Computed values

r2SCAN run on YTiO2N (Cc) finished: calculated density = 5.18 g cm⁻³, cohesive energy = 6.82 eV per atom
VASP (RPBE) run on Rh₃Pd/Ru(0001) under −0.8% strain finished: d-band center εd = -1.83 eV, E_exch with layer 2 (minimum) = 0.40 eV, OH scaling-relation residual = 0.02 eV, oxygen reduction overvoltage = 1.20 V
r2SCAN+rVV10 run on YbCuBi (P6₃mc, no. 186) finished: E_f = -0.57 eV per atom
VASP (RPBE) run on Rh overlayer on Ru(0001) at a temperature of 90 °C and a pressure of 100 Pa (remark: counted from water less hydrogen) finished: O adsorbate energy = 0.77 eV
PBEsol run on Rh₃Ga₄Ge₃ (R3̄m, no. 166) finished: magnetic moment per atom = 0.00 Bohr magnetons per atom
r2SCAN run on Zr₃Al₅Sn₂ (Cmmm, no. 65) finished: calculated density = 5.49 g cm⁻³, energy relative to competing phases = 89 meV/atom, cohesive energy = 4.59 eV per atom, DOS at the Fermi level = 0.35 per eV per atom
HSE06 run on InAsO₃ (R3̄, no. 148) finished: calculated energy gap = 1.16 eV
r2SCAN run on InO(OH) (Pmn21) finished: calculated energy gap = 2.55 eV [measured: optical gap 3.7 eV (at an unstated temperature, by diffuse reflectance, on a powder)]